* (10-10) V2N3 surface (P-3m1), thickness t = 7.2 Å: r2SCAN (remark: doubtful: it includes the strain energy of another functional's geometry) γ_surf 2.2 J/m^2
* Ag2BaAs2 (I4/mmm), neutral arsenic vacancy defect (v(As)), relative to the pure elements, supercell of 25 atoms: PBE defect formation energy 0.9 eV
* WHfO5 (C2), neutral oxygen vacancy defect (v(O)) (next to 2 W), supercell size: 28 atoms: r2SCAN mean outward displacement of first-shell atoms from the defect site 0.288 Å, largest host-atom relaxation distance 0.328 Å
* ordered Ga1.5Al0.5O3 (Cm), neutral aluminum-on-gallium antisite defect (Al(Ga)) (site 1 of 3), supercell size: 30 atoms: PBE mean outward displacement of first-shell atoms from the defect site -0.064 Å, largest host-atom relaxation distance 0.087 Å
* ordered Bi2S1.5Te1.5 (Cm): PET-MAD-S 1.6+D3(BJ) (machine-learned potential) E_form -0.4 eV/atom
* PdCu (R-3m): PBEsol (remark: doubtful) electronic density of states near the Fermi level (within about 0.4 eV) 0.652 states/eV per atom
* MnFe6 (C2/m), (100) surface, 10.1 Å film: PBEsol (remark: doubtful) electronic density of states near the Fermi level (within about 0.2 eV) 1.340 states/eV per atom, spin polarization near E_F -13.36 %, largest atomic spin magnetic moment 2.493 μB
* ordered In0.75Ga0.25Se0.75S0.25 (P3m1), carbon at the gallium position (C(Ga)), substitution level 1/4: revPBE+D3(BJ) (remark: doubtful: the moment doesn't fit the electron count, so bands are partly filled on this k-mesh) total spin moment m_s of the cell 0.556 μB, largest atomic spin magnetic moment 0.097 μB
* ordered CdCl1.5Br0.5 (P3m1), selenium at the bromine position (Se(Br)), substitution level 1/4: LDA (remark: doubtful: it includes the strain energy of another functional's geometry) substitutional energy 2.5 eV
* Al5YN6 (C2/m): r2SCAN atomic volume 9 Å3/atom
* HfTiGe2Si2 (F222), (110) surface, 8.6 Å film: PBE (remark: doubtful: it includes the strain energy of another functional's geometry) γ_surf 1.9 J/m^2
* CuAl (R-3m): PBE electronic density of states near the Fermi level (within about 0.2 eV) 0.317 states/eV per atom
* VMoS4 (P-6m2), neutral vanadium vacancy defect (Va(V)), supercell size: 24 atoms: r²SCAN+D3(BJ) electronic density of states near the Fermi level (within about 0.4 eV) 0.264 states/eV per atom
* δ-tungsten mononitride, neutral carbon interstitial defect (C(i)), 36-atom simulation cell, W-rich chemical potentials: SCAN (remark: doubtful: it includes the strain energy of another functional's geometry) defect formation energy 2.3 eV
* (010) SnIn2SiO7 surface (Cm), thickness t = 8.9 Å: PBEsol γ_surf 1.0 J/m^2
* (100) SnCuAg2 surface (Pmn2_1), thickness t = 4.6 Å: MACE-MPA-0 (machine-learned potential) γ_surf 0.6 J/m^2
* scandium oxide (Sc2O3) (C2/m), (100) slab, thickness t = 11.3 Å: PBEsol ionisation energy 6.5 eV
* ordered W0.25Mo0.75S1.5Se0.5 (P3m1), bismuth at the sulfur position (Bi(S)) (site 4 of 6), substitution level 1/18: LDA calculated energy separation between the highest filled and lowest empty states 0.000 eV, calculated maximum gap around the Fermi energy 0.242 eV
* GeSi2 (C2/c), (001) surface, 16.2 Å film, hydrogen-capped: HSE06@PBE electron affinity 3.6 eV
* Ga3Se2S, sheet: PBE electron affinity 4.0 eV
* (0001) hexagonal tantalum disilicide surface, thickness t = 8.7 Å: vdW-DF2 electronic density of states near the Fermi level (within about 0.2 eV) 0.776 states/eV per atom
* ordered MoVSe1.5Te2.5 (Pm), nanosheet, 1 monolayer: PET-OMat-S (machine-learned potential) (remark: doubtful: it includes the strain energy of another functional's geometry) E_form -0.4 eV/atom
* Ga4In3P7 (P1), lead at the indium position (Pb(In)) (site 2 of 3), substitution level 1/6: PBE calculated maximum gap around the Fermi energy 0.620 eV, calculated energy separation between the highest filled and lowest empty states 0.000 eV
* anatase-type ZrO2 (I41/amd), (110) surface, 5.7 Å film: PBEsol calculated E_g^dir 3.927 eV; vs experiment: bulk ZrO2 (monoclinic, P21/c): smallest direct gap 5.3 eV (electron energy loss spectroscopy)
* cobalt (Co) (Fd-3m), (001) slab, thickness t = 4.3 Å: PBE magnetic moment per atom 1.8 μ_B/atom
* Fe3InO4Cl4, nanosheet: LDA (remark: not the ground state) magnetic moment per atom 1.1 μ_B/atom
* Pd5Sr (P6/mmm), zirconium at the strontium position (Zr(Sr)), substitution level 1/6: r2SCAN unit cell dimension a 5.370 Å, c-axis length 4.426 Å, mean dopant-site bond length (CN = 18) 3.268 Å, volumetric strain based on volume per atom -1.111 %
* ordered Si2.5Ge0.5N4 (Pm), neutral nitrogen vacancy defect (v(N)) (site 2 of 8), supercell size: 28 atoms: PBEsol+D3(BJ) total spin moment m_s of the cell 1 μB, largest atomic spin magnetic moment 0.210 μB
* cadmium sulfide (CdS), (110) thin film, thickness ≈ 10 Å, Te substituted for the outermost S: PBE ionisation energy 4.9 eV
* Ge2SiN4 (R3m): LDA calculated maximum gap around the Fermi energy 1.775 eV, calculated energy separation between the highest filled and lowest empty states 1.775 eV
* ordered W0.5Mo0.5S1.25Se0.75, iodine at the selenium position (I(Se)) (site 2 of 3) in a sheet, 11.1% I substitution: r2SCAN total spin moment m_s of the cell 1 μB, largest atomic spin magnetic moment 0.701 μB
* tungsten digermanide (WGe2) (I4/mmm), (100) slab, thickness t = 8.3 Å: PBEsol vacuum work function 4.8 eV